We ran PBEsol on hcp elemental magnesium [No. 194] (under an applied pressure of 1 GPa) (remark: without LO-TO splitting) and found that its highest zone-center phonon frequency is 263 cm-1. In the lab, Mg (hcp, P63/mmc) at ambient pressure shows a highest zone-centre phonon of 7.23 THz (290 K, Γ3+ mode, from force-constant fit to measured phonon data).
We ran PET-OMAD-S (machine-learned potential) on half-Heusler MgNiBi [F-43m] (remark: without LO-TO splitting) and found that its highest zone-center phonon frequency is 230 cm-1.
We ran PBE on B2 MgAg [Pm-3m] (remark: without LO-TO splitting) and found that its highest zone-center phonon frequency is 195 cm-1.
When beta-cristobalite silicon(IV) oxide [No. 122] is calculated with PBEsol (remark: without LO-TO splitting), the highest zone-center phonon frequency is 1111 cm-1. Measurements on SiO2 (P42/mnm) find a highest zone-centre phonon of 966.2 cm⁻¹ (Raman).
We ran PBEsol on NiWMoAl [No. 216] (remark: without LO-TO splitting) and found that its highest zone-center phonon frequency is 306 cm-1.
We ran PBEsol on wurtzite zinc monosulfide [No. 186] (under an applied pressure of 7.5 GPa) (remark: without LO-TO splitting) and found that its highest zone-center phonon frequency is 378 cm-1. Measurements on ZnS (F-43m) at ambient pressure find a highest zone-centre phonon of 278 cm⁻¹ (at 16 K, by Raman scattering).
We ran PBEsol on TaWNb$_2$ [No. 216] (remark: without LO-TO splitting) and found that its highest zone-center phonon frequency is 230 cm-1.
When C [Fd-3m] (+0.8% uniaxial strain along [001]) is calculated with MEAM (force field) (remark: without LO-TO splitting), the highest zone-center phonon frequency is 744 cm-1. Experiment gives unstrained C (diamond, Fd-3m) a highest zone-centre phonon of 1332 cm⁻¹ (single crystal, T2g, Raman).
We ran SevenNet-l3i5 (machine-learned potential) on TiMoCo6 [P-6m2] (remark: without LO-TO splitting) and found that its highest zone-center phonon frequency is 275 cm-1.
When indium monophosphide (InP) (-0.5% axial strain in the [111] direction) is calculated with PBEsol (remark: without LO-TO splitting), the highest zone-center phonon frequency is 298 cm-1. In experiments on unstrained InP (zinc blende (B3), F-43m), the highest zone-centre phonon is 306.9 cm⁻¹ (confocal micro-Raman).
We ran PBEsol on layered LiRhO$_2$ (+0.8% axial strain in the [11-20] direction) (remark: without LO-TO splitting) and found that its highest zone-center phonon frequency is 506 cm-1.
We ran PBEsol on rock-salt yttrium monoarsenide (remark: without LO-TO splitting) and found that its highest zone-center phonon frequency is 189 cm-1.
We ran LDA on GeSiC$_2$ [No. 115] (remark: without LO-TO splitting) and found that its highest zone-center phonon frequency is 799 cm-1.
When Li3As [P63/mmc] is calculated with PBEsol (remark: without LO-TO splitting), the highest zone-center phonon frequency is 464 cm-1.
When A15 Nb$_3$Ir is calculated with PBEsol (remark: without LO-TO splitting), the highest zone-center phonon frequency is 295 cm-1.
We ran MACE-MPA-0 (machine-learned potential) on Ru2Ti3 [I4/mmm] (remark: without LO-TO splitting) and found that its highest zone-center phonon frequency is 306 cm-1.
When YTaS$_4$ [No. 13] is calculated with PBEsol (remark: without LO-TO splitting), the highest zone-center phonon frequency is 427 cm-1.
We ran PBEsol on Sc2GaN3 [P-3m1] (remark: without LO-TO splitting) and found that its highest zone-center phonon frequency is 647 cm-1.
We ran PET-OMat-S (machine-learned potential) on rock-salt YS [Fm-3m] (+1% uniaxial strain along [110]) (remark: without LO-TO splitting) and found that its highest zone-center phonon frequency is 282 cm-1.
We ran PBEsol on pyrite-type osmium diselenide (remark: without LO-TO splitting) and found that its highest zone-center phonon frequency is 276 cm-1.
We ran PBEsol on Rh2CuAl [Pmm2] (remark: without LO-TO splitting) and found that its highest zone-center phonon frequency is 333 cm-1.
We ran PET-MAD-S 1.6 (machine-learned potential) on rock-salt HfC [Fm-3m] (remark: without LO-TO splitting) and found that its highest zone-center phonon frequency is 411 cm-1.
When TiMoHfC [No. 186] is calculated with MACE-MPA-0 (machine-learned potential) (remark: without LO-TO splitting), the highest zone-center phonon frequency is 504 cm-1.
When rock-salt YSb [Fm-3m] is calculated with r²SCAN (remark: without LO-TO splitting), the highest zone-center phonon frequency is 159 cm-1.
When RhCuAl$_2$ [No. 225] is calculated with PET-OMat-S (machine-learned potential) (remark: without LO-TO splitting), the highest zone-center phonon frequency is 297 cm-1.
When rock-salt NbC [Fm-3m] (-0.8% biaxial strain in the (111) plane) is calculated with PET-OMat-S (machine-learned potential) (remark: without LO-TO splitting), the highest zone-center phonon frequency is 494 cm-1. Measurements on unstrained NbC (Fm-3m) find a zone-centre TO phonon of 17 THz (zone-centre optical mode, TO and LO not distinguished).
We ran PBEsol on BeZnSe2 [R3m] (+1.5% biaxial strain in the (0001) plane) (remark: without LO-TO splitting) and found that its highest zone-center phonon frequency is 511 cm-1.
When AlNiBN [P4/nmm] is calculated with r²SCAN (remark: without LO-TO splitting), the highest zone-center phonon frequency is 1410 cm-1.
When HfZrCSi [P4/mmm] is calculated with r²SCAN (remark: without LO-TO splitting), the highest zone-center phonon frequency is 468 cm-1.
When hexagonal trisodium phosphide (+2% (0001) biaxial strain) is calculated with PBEsol (remark: without LO-TO splitting), the highest zone-center phonon frequency is 227 cm-1.
We ran PBEsol on GaAlAs$_2$ [No. 166] (remark: without LO-TO splitting) and found that its highest zone-center phonon frequency is 234 cm-1.
We ran PBEsol on Mg3S2Se [I-4m2] (remark: without LO-TO splitting) and found that its highest zone-center phonon frequency is 367 cm-1.